DFT results

| formula | symmetry | case | method | remark | result | expt. |
|---|---|---|---|---|---|---|
| ZrSn2 | #70 | - | r2SCAN | - | electron-phonon coupling constant λ 0.289; electrons' mean free path at 300 K 12.52 nm | - |
| SrLaPt2As2 | P-3m1 | - | PBEsol | - | resistivity times mean free path, ρλ (in the basal plane) 18.79 10⁻¹⁶ Ω m²; resistivity times mean free path, ρλ (along c) 855.6 10⁻¹⁶ Ω m²; Poisson's ratio (Hill average) 0.311; longitudinal speed of sound in a polycrystal 3.947 km/s; transverse speed of sound in a polycrystal 2.066 km/s; elastic Debye temperature 243.8 K | - |
| Cd2Mg5O7 | #160 | - | PBEsol0+SOC | - | calculated smallest direct gap 2.218 eV | - |
| InAl3P2As2 | #38 | +3.6% axial strain in the [100] direction | GLLB-SC | - | calculated smallest direct gap 2.388 eV | - |
| SnSi4 | Imma | - | PBEsol | - | bulk modulus 80 GPa | - |
| lanthanum trialuminide | #221 | - | optB86b-vdW | - | formation energy -0.33 eV per atom | LaAl3 (P63/mmc): formation enthalpy = -176 kJ/mol (powder, direct calorimetry) |
| Cd4ZnSeTe4 | #119 | (001)-plane biaxial strain: -0.75% | r2SCAN0 | - | calculated band gap 2.37 eV | - |
| B-Ta2O5 | C2/c | - | BEEF-vdW | - | formation energy -2.87 eV per atom | Ta2O5 (phase not stated): formation enthalpy = -2040 kJ/mol (298 K) |
| HfAuCu4 | #216 | (001)-plane biaxial strain: +2% | optB88-vdW | - | density of states within about 0.2 eV of the Fermi level 0.511 states/eV per atom | - |
| GaAl2As2Sb | #119 | at 6 gigapascals | LDA | - | volume 22.4 Å³ per atom | - |
| Ga2AlB2N5 | #160 | - | r2SCAN | - | hole mass (harmonic mean over directions) 0.698 m_e | - |
| Al4N3P | Pm | - | vdW-DF-cx | - | electron effective mass 0.25 electron masses | - |
| In2Al3GaAs4P2 | Cm | - | LDA | doubtful: it includes the strain energy of another functional's geometry | formation energy -0.35 eV per atom | - |
| NaLiBF5 | #15 | - | PBEsol | - | bulk modulus 28 GPa | - |
| Gd3ScO | Pm-3m | at 4.5 GPa | PBEsol+SOC | not the ground state | magnetic moment 4.26 μB per atom | - |
| sodium sulfide | #136 | - | OFR2 | - | volume 27.1 Å³ per atom | Na2S (Fm-3m): volume = 23.39 Å³/atom (diffraction) |